Task: estimate the MACE-MPA-0 (machine-learned potential) result for CoFeVGe in P4mm.
Answer: formation enthalpy -0.15 eV atom⁻¹

Task: estimate the hybrid DFT (HSE06) result for Al3Ga3In2As8 in P3m1 (P3m1-type order, 20% pairs of dissimilar atoms).
Answer: calculated minimum vertical band gap 1.149 eV

Task: estimate the MACE-MPA-0 (machine-learned potential) result for Cr3Ti2Hf2N7 in R3m.
Answer: bulk modulus B 233 GPa

Q: What does PBE0 give for ordered Sn0.25Si0.75Te2 in C2?
A: The calculated energy gap is 2.22 eV.

Task: estimate the SOGGA result for RhZr in Cmmm.
Answer: near-Fermi-level density of states (DOS, window half-width ≈ 0.2 eV) 0.903 states/eV per atom and avg. Fermi velocity vF 4.660 10⁵ m/s

Q: What does hybrid DFT (HSE06) give for Al5Zn2Ti in C2/m ((010)-plane biaxial strain: -2%)?
A: The calculated energy gap is 0.00 eV.

Q: What does DFT (PBEsol) give for Zn2Mg2S2TeSe in Pm?
A: The mean atomic volume is 23.9 Å3/atom.

Task: estimate the DFT (PBEsol) result for MnSrAs in P4/nmm (pressurized to 4.5 GPa).
Answer: near-Fermi-level density of states (DOS, window half-width ≈ 0.2 eV) 0.450 states/eV per atom, near-EF spin polarization -32.66 %, shear modulus (VRH average) 30.22 GPa, aggregate Young's modulus Y (VRH) 74.45 GPa, elastic constant C11 135.3 GPa and elastic constant C12 74.94 GPa

Q: What does DFT (r2SCAN) give for Ru3Mo2W3 in Pm (pressurized to 10 GPa)?
A: The near-Fermi-level density of states (DOS, window half-width ≈ 0.2 eV) is 0.918 states/eV per atom.

Task: estimate the DFT (r2SCAN) result for TiSi3O8 in P2/m (ε_biax = +1.5% in the (001) plane, all other strains zero).
Answer: orientationally averaged effective hole mass (harmonic average) 1.542 m0, E_strain 7.659 meV per atom and average in-plane stress (tensile positive) 10.09 GPa

Q: What does HSEsol give for LiYbS2 (lithium ytterbium sulfide) in R-3m?
A: The mean atomic volume is 18.8 Å3/atom.

Experiment gives unstrained ZrO2 (monoclinic, P21/c) a smallest direct gap of 5.3 eV (electron energy loss spectroscopy).
Task: estimate the TPSSh result for orthorhombic-I ZrO2 in Pbca (+1.5% shear strain between [010] and [001]).
Answer: calculated minimum vertical band gap 4.940 eV

Q: What does DFT (PBEsol) give for V4N in Pm-3m (+1% biaxial strain in the (110) plane)?
A: The mean atomic volume is 11.7 Å3/atom.

Q: What does DFT (r2SCAN) give for BiCs3As6Se12 in P-3?
A: The calculated energy gap is 1.85 eV.

Q: What does DFT (PBEsol) give for Cu3Hg4 in I4/mmm?
A: The elastic constant C33 is 88.79 GPa, the elastic constant C44 is 5.08 GPa, the isotropic Poisson ratio (VRH) is 0.455, the longitudinal wave velocity of the polycrystalline aggregate is 2.706 km/s, the vt (polycrystal) is 0.780 km/s and the θD from the mean sound velocity is 103.3 K.

Experiment gives unstrained C14H14N4O6 (P-1) a volume of 8.87 Å³/atom (100 K, diffraction).
Q: What does PET-OMat-S+D3(BJ) (machine-learned potential) give for C14H14N4O6 in P-1 (+2.4% strain applied along the [010] axis)?
A: The mean atomic volume is 8.9 Å3/atom.

Q: What does hybrid DFT (HSE06) give for Pb2CoWO6 (lead cobalt tungstate) in C2/m?
A: The magnetization M is 0.30 μB per atom.

Task: estimate the hybrid DFT (HSE06) result for Ti3SbO2 in P-3m1 (pressurized to 3 GPa).
Answer: near-Fermi-level density of states (DOS, window half-width ≈ 0.2 eV) 0.536 states/eV per atom

Q: What does hybrid DFT (HSE06) give for AuSr2AsO6 in C2/m?
A: The calculated energy gap is 3.26 eV.

Task: estimate the DFT (r2SCAN) result for PbS2 (lead disulfide) in P4/nmm (with the lattice vectors of NpS2) (remark: without LO-TO splitting).
Answer: highest Γ-point phonon frequency 231 cm⁻¹

Task: estimate the HSEsol result for CaAl2O4 (calcium monoaluminate) in P2_1/m.
Answer: calculated energy gap 6.77 eV

Task: estimate the vdW-DF-C09 result for AlIn5N5As in P-6m2.
Answer: near-Fermi-level density of states (DOS, window half-width ≈ 0.4 eV) 0.156 states/eV per atom

Task: estimate the SevenNet-l3i5 (machine-learned potential) result for Al4CuNiRh2 in Amm2 (pressurized to 10 GPa).
Answer: mean atomic volume 12.5 Å3/atom

Q: What does DFT (PBEsol) give for Co2Ag3Ru in P3m1?
A: The reflectivity R(λ = 589 nm) is 72.14 %, the optical constant n at 589 nm is 2.051, the extinction coefficient k at 589 nm is 4.488, the optical constant n at 193 nm is 1.073 and the extinction coefficient k at 193 nm is 1.718.

Task: estimate the PET-MAD-S 1.6 (machine-learned potential) result for pyrite-type iridium(IV) sulfide.
Answer: longitudinal wave velocity of the polycrystalline aggregate 5.357 km/s, vt (polycrystal) 3.086 km/s and θD from the mean sound velocity 408.0 K

When ZnS (phase not stated) is measured, the hole mass is 0.59 m_e. When ZnS (zincblende, F-43m) is measured, the band gap is 3.68 eV (300 K).
Task: estimate the hybrid DFT (HSE06) result for 15R-ZnS in R3m.
Answer: calculated minimum vertical band gap 3.337 eV and orientationally averaged effective hole mass (harmonic average) 0.437 m0

Task: estimate the DFT (r2SCAN) result for Ba2PbMoO6 in I4/m.
Answer: mean atomic volume 16.0 Å3/atom

Task: estimate the MS-B86bl result for MoBa3N3 in Cmcm.
Answer: near-Fermi-level density of states (DOS, window half-width ≈ 0.4 eV) 0.388 states/eV per atom

Q: What does DFT (PBEsol) give for Ni3Co2Fe3Mn2 in P4/mmm?
A: The mean atomic volume is 10.4 Å3/atom.

Task: estimate the r2SCAN+rVV10 result for CoBaC2O6 in R-3m (magnetic moments reversed on every other (10-10) plane).
Answer: magnetization M 0.00 μB per atom

Task: estimate the HSE06+D3 result for C2H8FNOGe in P-1 (pressurized to 4.5 GPa).
Answer: calculated energy gap 6.05 eV

Q: What does DFT (PBEsol) give for HfZrO2Se2 in Pmm2 (at 6 GPa)?
A: The mean atomic volume is 18.5 Å3/atom.